Simulation summary

formula & space group & system & experiment & theory & remark & result \\
\hline
In2AlGaO6 & Cm & - & - & DFT (PBEsol) & - & computed largest gap near E$_F$ 2.021 eV; computed energy separation between the highest filled and lowest empty states 2.021 eV \\
rhombohedral AgNaClBr(11-20) slab & R3m & d$_{slab}$ = 8.3 Å & - & DFT (PBE) & - & average nearest-neighbour interatomic distance 2.676 Å; slab thickness between the outermost nuclei 6.936 Å; min. internuclear distance 2.578 Å \\
orthorhombic MnLiO$_2$ & Fddd & neutral V$_\text{Mn}$, periodic cell with 32 atoms & - & DFT (PBEsol) & - & computed largest gap near E$_F$ 0.291 eV; computed energy separation between the highest filled and lowest empty states 0.291 eV \\
orthorhombic ZrHfSi$_2$S$_2$ & Imma & - & - & DFT (PBEsol) & - & bulk modulus 143 GPa \\
rhombohedral ordered GaTe$_{0.5}$Se$_{0.5}$ & R3m & sheet, thickness of 3 layers & - & PBE0@PBE & doubtful & CBM depth below vacuum 3.33 eV \\
monoclinic AlGa$_2$P$_2$As(010) slab & Cm & d$_{slab}$ = 3.9 Å & - & DFT (PBEsol) & - & valence band maximum below the vacuum level 5.60 eV \\
rock-salt TiC & Fm-3m & - & - & DFT (PBEsol) & - & DOS near E$_F$ (about ±0.2 eV) 0.150 states/eV per atom; average v$_F$ 5.667 10⁵ m/s \\
monoclinic Sn$_3$HfS$_4$Se$_4$ & Pm & sheet, thickness of 2 layers & - & DFT (PBE) & doubtful & valence band maximum below the vacuum level 5.83 eV \\
orthorhombic perovskite ZrSrO$_3$(001) slab & Pnma & d$_{slab}$ = 5.8 Å & - & r2SCAN+rVV10 & - & valence band maximum below the vacuum level 5.63 eV \\
hexagonal VB$_2$ & - & - & a = 2.998, c = 3.055 Å (C32 (AlB2 type)), density = 5.1 g/cm³ (AlB2 type, X-ray density) & DFT (PBE) & - & a 2.996 Å; lattice constant c 3.025 Å; D$_{calc}$ 5.123 g cm⁻³; average nearest-neighbour interatomic distance 1.919 Å; mean separation ⟨d⟩ between vanadium and its 12 closest neighbors 2.298 Å \\
alpha-Si3N4 & P31c & Bi substituting for Si (site 2 of 2), 1 in 12 & - & r2SCAN+D3(BJ) & doubtful & net μ$_{spin}$ per cell 1.001 μ_B \\
monoclinic Sn$_4$Sb$_2$BrCl & P2/m & - & - & WC & doubtful: it includes the strain energy of another functional's geometry & alloy formation enthalpy from the R-3m parent compounds Sn$_2$SbCl and Sn$_2$SbBr 2.906 meV/atom \\
Mg$_3$BrCl$_5$ & - & sheet & - & DFT (PBEsol) & - & average two-dimensional elastic modulus E$_{2D}$ 36.92 N/m \\
r-BN & R3m & - & - & DFT-LDA & - & hole effective mass m$_h$* harmonically averaged over directions 0.888 m_e \\
M'-TaLuO$_4$(010) slab & - & d$_{slab}$ = 5.4 Å & - & DFT (PBEsol) & - & surface energy γ 0.67 J/m^2 \\
rhombohedral Al$_2$O$_3$(11-20) slab & R-3 & d$_{slab}$ = 4.8 Å & Al2O3 (phase not stated): mean surface energy = 0.905 J/m² (face) & CHGNet 0.3.0 (machine-learned potential) & - & surface energy γ 1.12 J/m^2 \\
monoclinic Zr$_2$HfO$_6$ & C2 & - & - & DFT (PBEsol) & - & mean separation ⟨d⟩ between zirconium and its 4 closest neighbors 1.957 Å \\
K2ClBr & R-3m & - & - & DFT (PBEsol) & - & a 4.522 Å; lattice constant c 22.21 Å \\
rock-salt ScP & Fm-3m & (110) surface, 9.3 Å film & - & DFT (PBEsol) & - & DOS near E$_F$ (about ±0.2 eV) 0.334 states/eV per atom \\
CdO & Fm-3m & - & formation enthalpy = -1.32 eV/atom (cubic, 298 K) & DFT (PBEsol) & doubtful: it includes the strain energy of another functional's geometry & ΔE$_f$ -1.07 eV atom⁻¹ \\
wurtzite CdS(10-10) slab & - & d$_{slab}$ = 14.3 Å & bulk CdS (hexagonal (wurtzite), P63mc): band gap = 2.44 eV (powder, UV-Vis diffuse reflectance) & GLLB-SC & - & computed direct gap E$_g$,dir 2.729 eV \\
monoclinic ordered Ge$_{0.25}$Si$_{0.75}$O$_2$ & C2 & - & - & SCAN & - & average electron effective mass 0.57 m_e \\
tetragonal ZrHfGe$_2$O$_8$ & I-4m2 & - & - & HSE06 hybrid DFT & - & computed band gap 5.96 eV \\
PbGeCSi & R3m & - & - & DFT (PBE) & - & DOS near E$_F$ (about ±0.4 eV) 0.107 states/eV per atom \\